CrPt6Au in P4/mmm, FM ordering | r²SCAN | ΔE_f -0.15 eV atom⁻¹
MoPt3 in R-3m | MACE-MPA-0 (machine-learned potential) | ΔE_f -0.19 eV atom⁻¹
barium aluminum niobate in Fm-3m | LDA (remark: doubtful: it includes the strain energy of another functional's geometry) | ΔE_f -3.35 eV atom⁻¹
Ge3SiC2 in Cm | PET-OMat-S (machine-learned potential) | ΔE_f 0.43 eV atom⁻¹
RbKHgSb in P-3m1 | MS-B86bl | ΔE_f -0.28 eV atom⁻¹
Rh2AgGe in Fm-3m | RPA@r2SCAN | ΔE_f -0.16 eV atom⁻¹
Cu4MgSn in C2/m | r²SCAN | ΔE_f 0.01 eV atom⁻¹
Rb2AgAsF6 in Fm-3m | MS1 (remark: doubtful: it includes the strain energy of another functional's geometry) | ΔE_f -2.13 eV atom⁻¹
VFeCoNi in Pmmm | r²SCAN (remark: doubtful) | ΔE_f -0.14 eV atom⁻¹
Ni9ZnAs2 in P4/mmm | HSE | ΔE_f -0.12 eV atom⁻¹
Fe2Si8As3P5 in P1, P1 atomic arrangement with 53% mixed pairs | r²SCAN | ΔE_f -0.20 eV atom⁻¹
NiRuF6 in P312 | r2SCAN-L (remark: doubtful: it includes the strain energy of another functional's geometry) | ΔE_f -1.92 eV atom⁻¹
Cr2GaN MAX phase | GGA-PBEsol | ΔE_f -0.43 eV atom⁻¹
CoAg2AuIn2 in P-4m2 | MACE-MPA-0 (machine-learned potential) | ΔE_f 0.11 eV atom⁻¹
NbPt in R-3m | GGA-PBEsol | ΔE_f -0.37 eV atom⁻¹
AlCoAg14 in Cmmm | GGA-PBEsol | ΔE_f 0.07 eV atom⁻¹
TaTiNb5Pd in Immm | PET-MAD-S 1.6 (machine-learned potential) | ΔE_f -0.04 eV atom⁻¹
NbMo2Se4Te2 in P3m1 | LDA (remark: doubtful: it includes the strain energy of another functional's geometry) | ΔE_f -0.59 eV atom⁻¹
C4H10Se in P1 | MS-PBEl (remark: doubtful: it includes the strain energy of another functional's geometry) | ΔE_f -0.15 eV atom⁻¹
Ta5WMn4 in P4/mmm | optB88-vdW (remark: doubtful: it includes the strain energy of another functional's geometry) | ΔE_f -0.22 eV atom⁻¹
CdSnF6 in R-3 | HSE (remark: doubtful: it includes the strain energy of another functional's geometry) | ΔE_f -2.51 eV atom⁻¹
EuGe2-type barium disilicide | RPA@r2SCAN | ΔE_f -0.39 eV atom⁻¹ [lab value: BaSi2 (Pnma): formation enthalpy -140 kJ/mol (powder, Knudsen effusion vapour pressures)]
Ga5N3As2 in I4/mmm | GGA-PBEsol | ΔE_f 0.24 eV atom⁻¹
ordered PbS0.75Te0.25 in Amm2 | RPA@r2SCAN | ΔE_f -0.61 eV atom⁻¹